Experimentally, KOsF6 (R-3) has a volume of 15.14 Å³/atom (diffraction). When KOsF6 (potassium hexafluoroosmate(V)) (#148) is calculated with MS0, the atomic volume is 14.9 Å³ per atom.
We ran DFT-r2SCAN on MgB2GeN4 (#121) and found that its atomic volume is 8.5 Å³ per atom.
In experiments on NbIr (P4/mmm), the volume is 15.68 Å³/atom (diffraction). We ran PET-OMat-S (machine-learned potential) on NbIr (#10) and found that its atomic volume is 16.3 Å³ per atom.
We ran GFN1-xTB (tight binding) on Ga6N5As (P31m) and found that its atomic volume is 14.3 Å³ per atom.
When WPd3 (#139) (P = 2.5 GPa) is calculated with DFT-r2SCAN, the atomic volume is 14.6 Å³ per atom.
We ran rMS-RPBEl on Ta3In (P4/mmm) (+1.6% uniaxial strain along [001]) and found that its atomic volume is 18.7 Å³ per atom.
When LaBi2O4Br (#123) (uniaxially strained by -1.6% along [100]) is calculated with PET-OMAD-S (machine-learned potential), the atomic volume is 18.0 Å³ per atom.
We ran revTPSS on W2IrRh (P4/mmm) and found that its atomic volume is 14.5 Å³ per atom.
We ran DFT-PBEsol on Co2SbAsS2 (#4) (uniaxially strained by +3% along [001]) and found that its atomic volume is 15.3 Å³ per atom.
When Ca2AsPS6 (R3) is calculated with HSE06+D3(BJ), the atomic volume is 23.0 Å³ per atom.
When In5Ga2P5As2 (#160) (biaxially strained by +1.5% in the (0001) plane) is calculated with DFT-r2SCAN, the atomic volume is 25.5 Å³ per atom.
We ran WC on zincblende SiGe (#216) and found that its atomic volume is 21.4 Å³ per atom.
We ran DFT-PBEsol on Li2CrOF5 (Cm) and found that its atomic volume is 11.3 Å³ per atom.
When Na2CdTe2 (#156) is calculated with MS2, the atomic volume is 30.3 Å³ per atom.
When RhPtO2 (#166) is calculated with DFT-r2SCAN, the atomic volume is 11.9 Å³ per atom.
We ran DFT-PBEsol on Sc4TiO4 (#87) and found that its atomic volume is 11.6 Å³ per atom.
We ran DFT-r2SCAN on PdNi2Ga (#123) (biaxially strained by +1.6% in the (110) plane) and found that its atomic volume is 12.6 Å³ per atom.
When YRh3Ga2 (P6/mmm) is calculated with rev-vdW-DF2, the atomic volume is 16.9 Å³ per atom.
We ran DFT-HSE06 on Ru2NiAl3 (#164) (P = 5 GPa) and found that its atomic volume is 12.3 Å³ per atom.
We ran DFT (LDA) on BaRh2O6 (#162) and found that its atomic volume is 14.0 Å³ per atom.
We ran MACE-MPA-0+D3(BJ) (machine-learned potential) on InGa3P3As (#38) (uniaxially strained by -1% along [001]) and found that its atomic volume is 22.2 Å³ per atom.
When ZrNi6Al (P4/mmm) (-1.5% biaxial strain in the (110) plane) is calculated with DFT-PBEsol, the atomic volume is 11.5 Å³ per atom.
When CaNi3ZnAl (#10) (uniaxially strained by -1% along [100]) is calculated with r2SCAN+rVV10, the atomic volume is 14.5 Å³ per atom.
Measurements on CaCuGe (Pna21) find a volume of 19.46 Å³/atom (diffraction). When CaCuGe (P-6m2) is calculated with r2SCAN+SOC, the atomic volume is 19.6 Å³ per atom.